First-principles data

| formula | symmetry | system | expt. | theory | remark | result |
|---|---|---|---|---|---|---|
| orthorhombic Ca5TeSe4 | Immm | under 1.5 GPa pressure | - | r2SCAN | - | mean atomic volume 26.6 Å³/atom |
| YSi2 | P6/mmm | +2.4% uniaxial strain along [1-100] | - | r2SCAN | - | lowest zone-centre optic mode frequency (negative when imaginary) 129.6 cm-1 |
| rock-salt cadmium monoxide | - | -2.25% equibiaxial strain in (110) | unstrained CdO (Fm-3m): volume 12.94 Å³/atom (diffraction) | mBEEF | - | mean atomic volume 13.1 Å³/atom |
| Cd2Zn3SeTe4 | R3m | - | - | Stillinger-Weber (force field) | without LO-TO splitting | highest-frequency Γ mode without LO–TO splitting 275 cm-1 |
| triclinic Tl2H2TeSe | P-1 | - | - | HSE06+D3 | - | average distance between Te and its 9 nearest neighbours 3.341 Å |
| tetragonal MgPt2Al | P4/mmm | - | - | HISS | - | second-order elastic constant C13 119.1 GPa; second-order elastic constant C33 244.9 GPa; second-order elastic constant C44 84.25 GPa; polycrystalline Poisson's ratio ν (Hill average) 0.285; polycrystalline P-wave velocity 4.685 km s⁻¹; transverse elastic wave velocity in the polycrystal 2.567 km s⁻¹ |
| monoclinic CsRbHfCl2I4 | Cm | - | - | MS0 | - | mean atomic volume 40.9 Å³/atom |
| tetragonal Zr2Co | I4/mcm | - | formation enthalpy -79.3 kJ/mol (by direct synthesis calorimetry) | PET-OMat-S (machine-learned potential) | - | formation energy from the elements -0.26 eV atom⁻¹ |
| monoclinic Cd3ZnS3Te | Pm | +1% equibiaxial strain in (010) | - | LDA | - | energy difference ΔE with respect to the unstrained lattice 1.480 meV/atom; ⟨σ∥⟩ (tension positive) 0.943 GPa |
| Hf3Te2 | I4/mmm | +1.5% biaxial strain in the (001) plane | - | r2SCAN+D3(BJ) | without LO-TO splitting | highest-frequency Γ mode without LO–TO splitting 178 cm-1 |
| LiAlI4 | I-4 | - | - | r2SCAN | - | lowest zone-centre optic mode frequency (negative when imaginary) 31.11 cm-1; average electronic part of the relative permittivity 3.208; long-wavelength index of refraction (isotropic average) 1.791; linear birefringence (e-ray index minus o-ray index) 0.024 |
| rhombohedral ZnSiN2 (zinc silicon nitride) | R3m | - | - | HLE16 | - | theoretical minimum direct band gap 1.264 eV |
| monoclinic IrPtAl4 | C2/m | - | - | r2SCAN | - | avg. NN distance at the Pt site (12 neighbors) 2.737 Å |
| MnCo5Pt2 | I4/mmm | - | - | MACE-MPA-0 (machine-learned potential) | - | mean atomic volume 12.5 Å³/atom |
| tetragonal Ca4GeP | P4/mmm | - | - | HSE06 | doubtful: it includes the strain energy of another functional's geometry | formation energy from the elements -0.81 eV atom⁻¹ |
| rhombohedral Nb2Ni3Co | R-3m | under 10 GPa pressure | - | PBEsol | - | D(E) averaged from about 0.2 eV below to about 0.2 eV above EF 1.494 states/eV per atom |